compound	space group	system	lab value	functional	remark	result
In3PSb2	Imm2	(010) surface, 13.4 Å film	-	PBE+D3(BJ)	-	IP 4.56 eV
orthorhombic MgZn2O3	Cmc21, orthorhombic	(1 0 0) facet, 4.9 Å thick film	-	GGA-PBEsol	-	average nearest-neighbor distance 1.892 Å; slab thickness between the outermost nuclei 3.218 Å; shortest interatomic distance 1.862 Å
hexagonal Ca3VCAs2	P-6m2, hexagonal	Lu_V, 1 of 4 replaced	-	GGA-PBEsol	-	unit cell dimension a 3.799 Å; lattice parameter c 12.64 Å; mean dopant–neighbour distance over the 3 closest atoms 2.423 Å; change in average atomic volume 4.359 %
2H-tungsten disulphide	P63/mmc, hexagonal	2D slab, thickness of 3 layers	WS2 (R3m): ionisation energy 5.74 eV (film, 1 layer)	r²SCAN	-	IP 5.40 eV
orthorhombic Li9BiSb2	Immm, orthorhombic	-	-	GGA-PBEsol	-	volume per atom 17.5 Å³ per atom
orthorhombic InGa2N3	Cmc21, orthorhombic	(1 0 0) facet, 5.0 Å thick film	-	TPSS	-	IP 5.89 eV
tetragonal ScInN2	P4/mmm, tetragonal	(1 1 0) facet, 11.4 Å thick film	-	PBE0	doubtful: the step to a band edge, which was taken from another method's bands, may not hold here	calculated bandgap energy 1.66 eV
ZrNCl	R-3m	-	-	PBE+D3(BJ)	-	CBM effective mass 0.86 m₀